r²SCAN gives Ni9Mg2Gd (R-3m) a mean atomic volume of 13.1 Å3/atom.
r2SCAN+rVV10 gives cubic SrRbCl3 a mean atomic volume of 35.2 Å3/atom.
r²SCAN predicts that GaCo2ThGe (I4mm) has a mean atomic volume of 17.0 Å3/atom.
r2SCAN+rVV10 predicts that Li11Ta3O12F2 (P1) has a mean atomic volume of 9.0 Å3/atom.
r2SCAN+U predicts that UCeCaO6 (P3m1) has a mean atomic volume of 13.2 Å3/atom.
r2SCAN+rVV10 gives PdNiBa3 (R3m) a mean atomic volume of 40.0 Å3/atom.
r²SCAN predicts that PdMgLi (P4/nmm) has a mean atomic volume of 16.1 Å3/atom.
HSE06+D3 predicts that lucabindiite (KAs4O6Cl) has a mean atomic volume of 17.1 Å3/atom. Experiment gives it a volume of 17.68 Å³/atom (diffraction).
r2SCAN+rVV10 gives WOSe3 (C2/c) a mean atomic volume of 25.1 Å3/atom.
r2SCAN+rVV10 predicts that HfLa2Te5 (C2/m) has a mean atomic volume of 31.7 Å3/atom.
r²SCAN gives Cu2ErSi2 (I4/mmm) a mean atomic volume of 15.3 Å3/atom.
r²SCAN gives LuSr2SbO6 (C2/m) a mean atomic volume of 13.8 Å3/atom.
r²SCAN gives NiCuZn (Cmmm) a mean atomic volume of 11.6 Å3/atom.
GGA-PBEsol predicts that Ce4H7N7 (Pm) has a mean atomic volume of 10.7 Å3/atom.
GGA-PBE gives CeSi (Cmcm) a mean atomic volume of 23.5 Å3/atom. Experimentally, CeSi (Pnma) has a volume of 24.42 Å³/atom (diffraction).
r²SCAN gives Ac2AsTe (R-3m) a mean atomic volume of 35.5 Å3/atom.